V$_{2}$NbHfTa$_{2}$C$_{4}$ (Pm, no. 6) by LDA → DOS within ~0.2 eV of E$_{F}$ 0.281 states/eV per atom
VHf$_{4}$C$_{5}$ (I4/mmm, no. 139) by MACE-MPA-0 (machine-learned potential) → elastic tensor component C$_{44}$ 154.8 GPa, Poisson's ratio from the Hill-averaged bulk and shear moduli 0.221, longitudinal acoustic velocity (polycrystalline average) 6.677 km s⁻¹, transverse sound velocity v$_{t}$ of the polycrystalline aggregate 3.994 km s⁻¹, Debye temperature Θ$_{D}$ from the average sound velocity 575.3 K
KAs4O6I (P6/mmm) by PBE → hole effective mass (harmonic mean over directions) 1.095 m_0
ZrSiO$_{4}$ (P2, no. 3) by MS2 → calculated E$_{g}$ (direct) 5.078 eV
MoNbTa$_{2}$P$_{4}$ (P3m1, no. 156), (0001) plane strained biaxially by +4.5%, remaining dimensions unchanged by AM05 → DOS within ~0.2 eV of E$_{F}$ 0.320 states/eV per atom, strain energy 74.08 meV/atom, mean in-plane stress (negative in compression) 16.08 GPa
FeNaO$_{2}$ (C2/m, no. 12), under biaxial strain of -1% in the (100) plane by LDA+U → largest atomic spin magnetic moment 4.141 μ_B; vs experimental value: unstrained FeNaO2 (β, Pna21): ordered moment 4.2 μB (for Fe, 290 K)
ZnNiLaSi (Cmmm, no. 65) by r2SCAN → DOS within ~0.2 eV of E$_{F}$ 0.721 states/eV per atom
In5PSb4 (R3m) by PET-OMat-S (machine-learned potential) → frequency of the lowest Γ-point optical mode (negative values denote imaginary frequencies) 20.01 cm-1
AgCs$_{2}$SbBr$_{6}$ (P4/mmm, no. 123), under an applied pressure of 6 GPa by PBEsol → DOS within ~0.2 eV of E$_{F}$ 0.127 states/eV per atom
CoNiB$_{2}$ (P2$_{1}$/m, no. 11), -1% axial strain in the [100] direction by PBEsol → volume 7.7 Å3/atom
WSTe (Pm, no. 6), under biaxial strain of +2% in the (001) plane by PBE0@PBE → calculated E$_{g}$ (direct) 1.572 eV
RhLaSi$_{3}$ (I4mm, no. 107), +3.6% [100]/[001] shear strain by PBE → frequency of the lowest Γ-point optical mode (negative values denote imaginary frequencies) 122.9 cm-1
Zn2SbI (P-6m2), at 0.5 GPa by PET-OMat-S (machine-learned potential) → volume 25.8 Å3/atom
Nb$_{2}$LiNaO$_{6}$ (R3, no. 146), +1% axial strain in the [0001] direction by PBEsol → strain energy 0.524 meV/atom, stress along the uniaxial loading direction (positive for tension) 1.738 GPa
Al2NP (P3m1), -2.25% biaxial strain in the (10-10) plane, other dimensions held by PBE → frequency of the lowest Γ-point optical mode (negative values denote imaginary frequencies) 140.6 cm-1
β-Si3N4 (P63/m), +2% biaxial strain in the (0001) plane by PET-OMat-S+D3(BJ) (machine-learned potential) → strain energy 13.91 meV/atom, mean in-plane stress (negative in compression) 10.41 GPa
4H-ZnS by Stillinger-Weber (force field) (remark: without LO-TO splitting) → highest phonon wavenumber at q = 0 (without LO–TO splitting) 474 cm-1; vs experimental value: ZnS (F-43m): highest zone-centre phonon 277.5 cm⁻¹ (16 K, Raman scattering)
Zn$_{2}$SSe (P3m1, no. 156), +3% axial strain in the [11$\bar{2}$0] direction by PBE → average lateral strain -0.859 %
Be (P6$_{3}$/mmc, no. 194) by RPBE → DOS within ~0.2 eV of E$_{F}$ 0.059 states/eV per atom
fcc Mg by PBEsol → Debye temperature Θ$_{D}$ from the average sound velocity 352.2 K; vs experimental value: Mg (hexagonal, P63/mmc): Debye temperature 330 K
Ti$_{2}$LuS$_{4}$I (P4/mmm, no. 123) by SevenNet-l3i5 (machine-learned potential) → volume 26.1 Å3/atom
WTiGe$_{2}$Si$_{2}$ (C2, no. 5) by PBEsol → volume 14.4 Å3/atom
γ-Y$_{2}$Si$_{2}$O$_{7}$ by PBEsol → volume 12.8 Å3/atom; vs experimental value: Y2Si2O7 (C2/m): volume 12.91 Å³/atom (100 K, diffraction)
CuO (P4/nmm, no. 129) by r2SCAN → DOS within ~0.2 eV of E$_{F}$ 0.463 states/eV per atom, average electron speed at the Fermi level 5.124 10⁵ m/s
Co$_{11}$Rh (Pmm2, no. 25), under an applied pressure of 10 GPa by PBEsol → DOS within ~0.4 eV of E$_{F}$ 1.088 states/eV per atom, spin polarisation in the vicinity of the Fermi level -23.82 %, largest atomic spin magnetic moment 1.615 μ_B
Zr$_{2}$Hf$_{3}$C$_{4}$N (R3m, no. 160) by SevenNet-l3i5 (machine-learned potential) (remark: without LO-TO splitting) → highest phonon wavenumber at q = 0 (without LO–TO splitting) 661 cm-1
CaIn2Si2 (P4mm), +1% uniaxial strain along [001] by PET-OMat-S (machine-learned potential) → volume 28.6 Å3/atom
vacancy-ordered double perovskite SnCs$_{2}$I$_{6}$ by PBE → Hill shear modulus 3.43 GPa, E$_{VRH}$ 8.84 GPa, elastic tensor component C$_{11}$ 10.00 GPa, elastic tensor component C$_{12}$ 5.43 GPa, elastic tensor component C$_{44}$ 4.50 GPa
AlRh (P$\bar{6}$m2, no. 187) by PBE → volume 14.4 Å3/atom
matlockite-type BaFCl (P4/nmm), +0.5% uniaxial strain along [110] by HSE06@PBE → calculated bandgap 6.88 eV
S (P3221), -0.75% biaxial strain in the (0001) plane by rev-vdW-DF2 → volume 23.1 Å3/atom; vs experimental value: unstrained S (Fddd): volume 25.76 Å³/atom (298 K, diffraction)
In4Al2As3Sb3 (Cm), on the lattice of In4Al2P3Sb3 by SCAN → calculated E$_{g}$ (direct) 0.145 eV